First-principles data

SnInSbS5 [Pnma], treated as non-magnetic by r2SCAN+rVV10 => formation energy -0.52 eV per atom
VLiN2 [I-42d] by r2SCAN with the gap of HSE06, with independent particles => film's extinction coefficient k at 248 nm 1.54, film's refractive index n at 248 nm 2.24
Mg4As2O [Fd-3m] by r²SCAN => density 3.19 g/cm³, energy above competing phases 475 meV/atom, cohesive energy 3.15 eV/atom, states at Fermi level 0.45 per eV per atom
Y4N3Br [P3m1] by r2SCAN+rVV10 (remark: the magnetic order is undecided) => largest atomic moment 0.14 μB, magnetisation 0.06 T, size of the spin polarisation at Fermi level 12 %
Ta3N [R-3c] by r²SCAN => volume 14.7 Å³ per atom
Ni3Dy2P3O [P4/nmm] by r²SCAN (remark: 4f moments left out) => net magnetic moment 0.00 μB per atom
NaSnF3 [Pnma] by HSE => calculated band gap 4.73 eV
YCuO2 [Pnnm] by r2SCAN+U => formation energy -2.55 eV per atom
KF [Fm-3m], temperature: 300 by Boltzmann equation in PET-MAD, on a structure that the potential relaxed and DFT didn't => share of the lattice thermal conductivity that is tunnelling between modes at 300 K by the Boltzmann equation in a learned potential 1.83 %, share of the heat-carrying phonons' scattering that is by four-phonon collisions at 300 K by the Boltzmann equation in a learned potential 26.1 %, free path beyond which half of the heat is carried at 300 K by the Boltzmann equation in a learned potential 11.9 nm, lattice thermal conductivity along a at 300 K by the Boltzmann equation in a learned potential 7.14 W/(m K), lattice thermal conductivity along b at 300 K by the Boltzmann equation in a learned potential 7.14 W/(m K), lattice thermal conductivity along c at 300 K by the Boltzmann equation in a learned potential 7.14 W/(m K) [expt.: thermal conductivity 6.43 W/(m K) (300 K)]
Al2CN [P-4m2] by r²SCAN => plasma frequency along a 6.33 eV, plasma frequency along b 6.33 eV, plasma frequency along c 0.46 eV
BiAgNa2 [Cmcm], temperature: 300 by Boltzmann equation in r2SCAN+rVV10 => mean lattice thermal conductivity at 300 K by the Boltzmann equation in r2SCAN 1.18 W/(m K), lattice thermal conductivity in its worst direction at 300 K by the Boltzmann equation in r2SCAN 0.97 W/(m K), ratio of the best direction's lattice thermal conductivity to the worst's at 300 K by the Boltzmann equation in r2SCAN 1.60, mean width of the phonons, as a share of their frequency, at 300 K by the Boltzmann equation in r2SCAN 4.43 %, share of the lattice thermal conductivity that is tunnelling between modes at 300 K by the Boltzmann equation in r2SCAN 7.41 %
RuY3O6 [R-3] by r2SCAN, at 300 K with vibrations => volume at 300 K with vibrations by r2SCAN 13.17 Å³ per atom